{"compound": "LaCoNiP2", "space_group": "I-4m2", "method": "r²SCAN", "cell volume per atom [Å³/atom]": 16.1}
{"compound": "Cd10S2Te3Se5", "space_group": "Pm", "method": "HSE", "calculated band-gap energy [eV]": 1.18}
{"compound": "MnFeSi2", "space_group": "P4/mmm", "system": "neutral antisite Mn on the Si sublattice (Mn(Si)), pure-element reservoirs, 32-atom supercell", "method": "SevenNet-l3i5 (machine-learned potential)", "E_form [eV]": -0.12}
{"compound": "La3Ir (100) surface", "space_group": "Pnma", "system": "3.7 Å thick", "method": "r2SCAN+D3(BJ)", "near-Fermi-level density of states (DOS, window half-width ≈ 0.2 eV) [states/eV per atom]": 1.483}
{"compound": "MgY2S4", "space_group": "Cmc2_1", "system": "neutral interstitial S (S(i)), pure-element reservoirs, 42-atom supercell", "method": "r2SCAN+D3(BJ)-ATM", "E_form [eV]": 1.45}
{"compound": "ZrS", "space_group": "P4/nmm", "method": "HSE", "remark": "doubtful: it includes the strain energy of another functional's geometry", "formation energy from the elements [eV per atom]": -1.62}
{"compound": "Nb2MoGa2 (100) surface", "space_group": "P4/mbm", "system": "13.5 Å thick", "method": "HISS", "E_vac − EF [eV]": 4.34}
{"compound": "Mg4SnSb", "space_group": "P4/mmm", "system": "neutral C interstitial (C(i)), 48-site supercell", "method": "HSE", "near-Fermi-level density of states (DOS, window half-width ≈ 0.4 eV) [states/eV per atom]": 0.310}
{"compound": "Ti3InN2", "space_group": "P6_3/mmc", "system": "neutral H interstitial (H(i)), 48-site supercell", "method": "r2SCAN+D3(BJ)+SOC", "near-Fermi-level density of states (DOS, window half-width ≈ 0.4 eV) [states/eV per atom]": 0.477}
{"compound": "FeIr6Pt", "space_group": "P4/mmm", "system": "neutral vacancy on the Ir sublattice (V(Ir)) (next to 8 Ir and 4 Pt), 32-site supercell", "method": "r2SCAN+rVV10", "near-Fermi-level density of states (DOS, window half-width ≈ 0.4 eV) [states/eV per atom]": 0.990, "degree of spin polarisation around EF [%]": 10.07, "total spin magnetic moment of the cell [μ_B]": 12.69, "highest spin moment of any atom [μ_B]": 3.205}
{"compound": "Hf3Sn2S7Se3", "space_group": "P3m1", "system": "Bi replacing Se (Bi(Se)) (site 1 of 3), substituted fraction x = 1/9", "method": "HSE06+D3(BJ)", "remark": "doubtful: the cell isn't fully relaxed", "calculated maximum gap around the Fermi energy [eV]": 0.345, "calculated energy gap between occupied and unoccupied states [eV]": 0.000}
{"compound": "PbSn3Te4", "space_group": "Cmmm", "method": "LDA", "formation energy from the elements [eV per atom]": -0.29}
{"compound": "LuSF (11-20) surface", "space_group": "R-3m", "system": "7.8 Å thick", "method": "HSE", "surface energy σ [J/m^2]": 0.72}
{"compound": "chalcopyrite copper aluminium ditelluride", "system": "Ni replacing Cu (Ni(Cu)), substituted fraction x = 1/8", "method": "HSE", "remark": "doubtful", "calculated maximum gap around the Fermi energy [eV]": 2.019, "calculated energy gap between occupied and unoccupied states [eV]": 2.019, "experiment": "undoped CuAlTe2 (I-42d): band gap = 2.06 eV"}
{"compound": "Bi3SbTe6", "space_group": "P2_1/m", "system": "Zr replacing Bi (Zr(Bi)) (site 2 of 3), substituted fraction x = 1/12", "method": "r²SCAN", "calculated maximum gap around the Fermi energy [eV]": 0.749, "calculated energy gap between occupied and unoccupied states [eV]": 0.000}
{"compound": "Ba3Ca", "space_group": "P4/mmm", "system": "neutral Ba-on-Ca antisite, 32-atom cell", "method": "r²SCAN", "near-Fermi-level density of states (DOS, window half-width ≈ 0.4 eV) [states/eV per atom]": 1.458}